At the r2SCAN+D3(BJ) level, AsOF (space group #4) shows a volume of 16 Å3/atom.
At the PET-OMAD-S (machine-learned potential) level, HgIn4As4S (space group R3m) shows a volume of 28 Å3/atom.
According to DFT-r2SCAN, NaMnAsO4 (space group #82) (spins parallel) has a volume of 16 Å3/atom. Experimentally, NaMnAsO4 (Pnma) has a volume of 12.76 Å³/atom (diffraction).
According to DFT-PBEsol, MnNi6Ga (space group #123) has a volume of 11 Å3/atom.
At the DFT-PBEsol level, Au3Ag (space group #25) shows a volume of 17 Å3/atom.
According to DFT-PBEsol, ordered In3P0.5Sb1.5Bi (space group #8) (+3% uniaxial strain along [001]) has a volume of 34 Å3/atom.
At the DFT-PBEsol level, chalcopyrite CuAlTe2 (-0.8% uniaxial strain along [100]) shows a volume of 27 Å3/atom.
At the revTPSS level, ZrTiVN3 (space group #156) (+2.4% biaxial strain in the (0001) plane) shows a volume of 10 Å3/atom.